According to HSE06, Li₆Mg₃Si₂ (Pmm2, No. 25) has a calculated bandgap of 0.0 eV.
At the HSE06 level, PbSnF₆ (R3̄, No. 148) shows a calculated bandgap of 6.8 eV.
At the r2SCANh level, Li₂BeCl₄ (I4̄, No. 82) shows a calculated bandgap of 7.5 eV.
According to HSE06, LiAgIn₂Te₄ (I4̄2m, No. 121) has a calculated bandgap of 1.2 eV.
According to r2SCAN, K2RuSbO6 (R-3) has a calculated bandgap of 0.9 eV.
At the r2SCAN+rVV10 level, K₂C₇N₁₀ (P1, No. 1) shows a calculated bandgap of 2.1 eV.
At the HSEsol level, AgInBr₂ (Cmcm, No. 63) shows a calculated bandgap of 2.5 eV.
According to PBE, Ta₂Nb₃Si₃B (Cmcm, No. 63) has a calculated bandgap of 0.0 eV.
As measured, NbOI2 (C2) has an optical gap of 1.74 eV (nanostructure, 100 nm, optical absorption). At the HSE06 level, NbOI₂ (C2, No. 5) shows a calculated bandgap of 1.7 eV.
Experimentally, AgBiSe2 (P-3m1) has a band gap of 0.6 eV (at an unstated temperature). According to HSE06, rhombohedral AgBiSe₂ (R3̄m, No. 166) has a calculated bandgap of 0.7 eV.
At the HSE06 level, Cs₂ZrO₃ (Cmcm, No. 63) shows a calculated bandgap of 5.4 eV.
According to r2SCAN, NaTlS₂ (P6₃/mmc, No. 194) has a calculated bandgap of 1.0 eV.